hexagonal CsAgS (cesium silver sulfide) [P-6m2, #187] was studied in r2SCAN meta-GGA, where its average volume per atom equals 29.6 Å³ per atom.

orthorhombic Sr2Ca2AsS2Cl [Imm2, #44] was studied in WC, where its average volume per atom equals 26.0 Å³ per atom.

orthorhombic Hf2VTiN4 (hafnium vanadium titanium nitride) [Pmm2, #25] was studied in r2SCAN meta-GGA, where its E_form equals -1.74 eV atom⁻¹.

Within HSE06+D3(BJ), trigonal HfPt2S5Se [P3m1, #156] is found to have a calculated VBM–CBM gap of 0.53 eV.

Rb4Au4Se2TeS [Imm2] (at 6 GPa) was studied in r2SCAN0, where its calculated direct band gap equals 3.971 eV.

cubic La-Au-Cd compound LaAu2Cd [Fm-3m, #225] was studied in r2SCAN meta-GGA, where its density of states N(E) averaged over approximately EF ± 0.2 eV equals 0.770 states/eV per atom and its ⟨vF⟩ equals 5.606 10⁵ m/s.

Measurements on LaFeO3 (orthorhombic perovskite, Pnma) find a saturation moment per atom of 0.0088 μB (single crystal, in a saturating field, weak ferromagnetic moment of canted antiferromagnet, bulk). rhombohedral LaFeO3 was studied in DFT-LDA, where its net magnetic moment μ equals 0.64 Bohr magnetons per atom.

monoclinic ZnN6 (zinc nitride) [P2_1/c, #14] (under uniaxial strain of +1.5% in the [010] direction, other dimensions fixed) was studied in r2SCAN+D3(BJ), where its lowest ω_opt(Γ) (< 0 if imaginary) equals 29.92 cm⁻¹.

L12 CoPt3 (biaxially strained by +3% in the (001) plane, cell otherwise fixed) was studied in GGA-PBEsol (remark: without LO-TO splitting), where its highest optical phonon frequency at Γ equals 177 cm⁻¹.

Within r2SCAN meta-GGA, cubic Sc-Ag-Sn compound Sc2AgSn [Fm-3m, #225] is found to have a density of states N(E) averaged over approximately EF ± 0.2 eV of 1.012 states/eV per atom, a ⟨vF⟩ of 2.049 10⁵ m/s, an arithmetic mean of the Voigt and Reuss shear moduli of 29.27 GPa, a Young's modulus (Voigt–Reuss–Hill average) of 78.64 GPa, a C11 of 98.48 GPa and a C12 of 76.33 GPa.

monoclinic CsK2Ac3Te6 (cesium potassium actinium telluride) [C2/m, #12] was studied in PET-MAD-S 1.6 (machine-learned potential), where its arithmetic mean of the Voigt and Reuss shear moduli equals 15.68 GPa, its Young's modulus (Voigt–Reuss–Hill average) equals 38.84 GPa, its highest Gamma-point phonon wavenumber of the calculated cell equals 116.1 cm⁻¹, its mixing enthalpy with respect to R-3m CsAcTe2 and R-3m KAcTe2 equals 10.73 meV per atom, its Poisson's ratio (Voigt–Reuss–Hill average) equals 0.239 and its longitudinal sound speed in the polycrystalline material equals 2.910 km s⁻¹.

Within r2SCAN+D3(BJ), rhombohedral LaSeAt [R-3m, #166] is found to have an average volume per atom of 38.9 Å³ per atom.

As measured, CoSe (P63/mmc) has a volume of 15.12 Å³/atom (diffraction). hexagonal CoSe (cobalt selenide) [P6_3/mmc, #194] was studied in optB88-vdW, where its average volume per atom equals 14.8 Å³ per atom.

Within rSCAN, Sc2SbP [P63/mmc] is found to have a density of states N(E) averaged over approximately EF ± 0.2 eV of 0.259 states/eV per atom.

Ta2ZrV2N5 [P3m1] was studied in PBEsol+DMFT, where its maximum long-time d-shell magnetic moment in the paramagnetic phase equals 0.089 Bohr magnetons, its largest instantaneous d-shell moment m_inst equals 1.686 Bohr magnetons and its m*/m_band equals 1.073.

Within DFT-LDA, cubic Sc-Ag-Cu-Al compound ScAgCuAl [F-43m, #216] is found to have a density of states N(E) averaged over approximately EF ± 0.2 eV of 0.395 states/eV per atom and a ⟨vF⟩ of 5.749 10⁵ m/s.

hexagonal SnGe (tin germanide) [P6_3mc, #186] was studied in r2SCAN meta-GGA (remark: metallic, and in good metals electrons carry most of the heat; the lattice part leaves out scattering by electrons, so may be too high), where its lowest ω_opt(Γ) (< 0 if imaginary) equals 37.84 cm⁻¹, its isotropic average of the lattice thermal conductivity tensor at 300 K equals 30.40 W/(m·K), its lattice thermal conductivity perpendicular to the c axis at 300 K equals 31.43 W/(m·K), its c-axis lattice thermal conductivity at 300 K equals 28.34 W/(m·K) and its κl,avg (300 K, no isotope scattering) equals 32.98 W/(m·K).

orthorhombic Ta-V compound Ta2V3 [Fmmm, #69] (external pressure of 4 GPa) was studied in PBEsol+DMFT, where its calculated VBM–CBM gap equals 0.00 eV.

rhombohedral In5As2Sb3 [R3m, #160] was studied in BEEF-vdW, where its lowest ω_opt(Γ) (< 0 if imaginary) equals 24.82 cm⁻¹.

Within MACE-MPA-0 (machine-learned potential), CuCrSe2 [R3m] (at 10 GPa) (remark: without LO-TO splitting) is found to have a highest optical phonon frequency at Γ of 293 cm⁻¹.

tetragonal Sr2Cu2MgO2Se2 [I4/mmm, #139] was studied in HSE06 hybrid DFT, where its bulk modulus B equals 76 GPa.

Within HSE06 hybrid DFT, cubic Mn3Ge (manganese germanide) [Fm-3m, #225] (remark: without LO-TO splitting) is found to have a highest optical phonon frequency at Γ of 212 cm⁻¹.

PbCrF6 [R-3m] was studied in GGA-PBEsol, where its average volume per atom equals 12.7 Å³ per atom.

tetragonal Ti3Ta3C4N2 [P4mm, #99] was studied in PET-OMAD-S (machine-learned potential), where its lowest ω_opt(Γ) (< 0 if imaginary) equals 79.52 cm⁻¹.

Within GGA-PBEsol, tetragonal Tl2HSCl [P4mm, #99] is found to have an E_form of -0.49 eV atom⁻¹.

tetragonal CdGe4Te5 [I4/mmm, #139] was studied in GGA-PBEsol (remark: without LO-TO splitting), where its highest optical phonon frequency at Γ equals 138 cm⁻¹.

Within r2SCAN meta-GGA, trigonal Cu2ThSb2 (copper thorium antimonide) [P-3m1, #164] (using the Na2ThSb2 cell parameters) is found to have a mean nearest-neighbor separation of 2.835 Å and a mean Cu-site bond distance (CN = 7) of 2.914 Å.

cubic Ru-Ni-Al compound RuNiAl2 [Fm-3m, #225] was studied in GGA-PBEsol, where its average volume per atom equals 12.4 Å³ per atom.

Within r2SCAN meta-GGA, Mg3CdHg2S6 [C2/m] (remark: doubtful: it includes the strain energy of another functional's geometry) is found to have a mixing enthalpy with respect to R-3m MgHgS2 and R-3m MgCdS2 of -1.566 meV per atom.

Within rMS-RPBEl, tetragonal Hf-Ag-Cu compound Hf2AgCu [P4/mmm, #123] is found to have a density of states N(E) averaged over approximately EF ± 0.2 eV of 1.023 states/eV per atom and a ⟨vF⟩ of 4.224 10⁵ m/s.

Within r2SCAN meta-GGA, tetragonal Sr2CoAuO (strontium cobalt gold oxide) [P4/mmm, #123] is found to have a net magnetic moment μ of 0.20 Bohr magnetons per atom.

cubic Cs2SnH6 (cesium tin hydride) [Fm-3m, #225] was studied in r2SCAN+SOC, where its hole effective mass mh* harmonically averaged over directions equals 1.468 m_0.